Within DFT (PBEsol), B2 NiMn (Pm-3m, No. 221) is found to have a lattice parameter along the a axis of 2.869 Å. Measurements on it find a = 2.98 Å (diffraction).

Zn_Al (site 2 of 2) in monoclinic In3Al2NAs4 (Cm, No. 8) (1 out of 6) was studied in DFT (PBEsol), where its lattice parameter along the a axis equals 6.942 Å, its lattice constant b equals 4.013 Å, its lattice parameter c equals 16.86 Å, its avg. dopant–NN distance (4 neighbors) equals 2.428 Å and its relative change in mean atomic volume equals -0.381 %.